When BaTiS4 [C2/c] is calculated with r²SCAN, the minimum distance from S to its nearest neighbors is 2.066 angstrom and the distance from sulfur to the furthest atom in its first coordination sphere is 2.232 angstrom.
When GaIn₃AlN₅ [Imm2, no. 44] is calculated with GGA-PBEsol, the mean atomic volume is 13.5 A^3/atom.
We ran GGA-PBEsol on Co₂Pt₂Ni₃ [R3̄m, no. 166] and found that its mean atomic volume is 12.1 A^3/atom.
We ran MS-B86bl on Nb6PdGa [Pm-3] and found that its density of electronic states g(E) within roughly 0.2 eV on either side of the Fermi level is 1.478 states/eV per atom.
We ran PET-OMat-S (machine-learned potential) on TaMoSi₂C₄ [P3m1, no. 156] and found that its ΔE_f is 0.10 eV atom⁻¹.
We ran SCAN on Ta5Sb [P2/m] and found that its density of electronic states g(E) within roughly 0.2 eV on either side of the Fermi level is 0.633 states/eV per atom.
We ran rev-vdW-DF2 on SiSe₂ [Ibam, no. 72] (+0.75% uniaxial strain along [100]) (remark: doubtful: it relaxed to a cell whose proportions differ from the given one's by over 8%) and found that its mean atomic volume is 27.7 A^3/atom. Measurements on unstrained SiSe2 (Ibam) find a volume of 28.25 Å³/atom (diffraction).
We ran rVV10 on C3Br6 [P-1] and found that its a is 7.574 angstrom, its b-axis lattice constant is 7.947 angstrom, its unit-cell parameter c is 8.085 angstrom, its ρ is 3.818 g/cm^3 and its mean nearest-neighbour (NN) spacing is 1.776 angstrom.
When Fe₄Ir₂GaSn [P4̄m2, no. 115] is calculated with PET-OMat-S (machine-learned potential), the bulk modulus B_0 is 178 GPa.
When KNa2AsO4 [I222] (on the lattice of KAg2AsO4) is calculated with GGA-PBEsol, the calculated band gap is 3.45 eV.
We ran GGA-PBEsol on Ta₂IrAl₅ [C2/m, no. 12] and found that its lowest optical-branch frequency at the BZ center (negative for an imaginary mode) is -28.62 1/cm.
When Ca3Fe2CuO8 [Pmmm] is calculated with GGA-PBEsol, the magnetization M is 0.48 μB per atom.